First-principles data

Formula  Space group  Case  Theory  Result  expt.
GaAlPSb  #160  -2.25% biaxial strain in (0001), no Poisson relaxation  DFT-PBEsol  strain energy 12.03 meV/atom; average of the two in-plane principal stresses (tension taken as positive) -3.692 GPa  -
AgReO4  I41/a  -  DFT-PBEsol  cell volume per atom 14 Å³/atom  volume = 14.18 Å³/atom (297 K, diffraction)
marcasite-type osmium diphosphide  #58  -  DFT-r2SCAN  cell volume per atom 15 Å³/atom  volume = 14.45 Å³/atom (120 K, diffraction)
alpha-Ga$_{4}$GeO$_{8}$  #12  -  HSE06@PBE  calculated band gap E$_{g}$ 4.1 eV  -
Nb4MoN5  R-3m  at 10 GPa  SevenNet-l3i5 (machine-learned potential)  cell volume per atom 11 Å³/atom  -
W$_{2}$SiN  #123  -  DFT-PBE  D$_{calc}$ 12.90 g/cm³; mean nearest-neighbour distance 2.361 Å; unit-cell parameter a 3.339 Å; c-axis lattice parameter 4.730 Å; mean distance between the tungsten site and the 6 closest atoms 2.362 Å  -
nickel monoaluminide  #198  -  DFT-PBE  D(E) averaged from about 0.2 eV below to about 0.2 eV above E$_{F}$ 0.308 states/eV per atom  -
Ta$_{3}$SiC$_{4}$  #215  +2.25% shear deformation between [001] and [110]  PET-OMAD-S (machine-learned potential)  strain energy 1.555 meV/atom; τ 1.828 GPa  -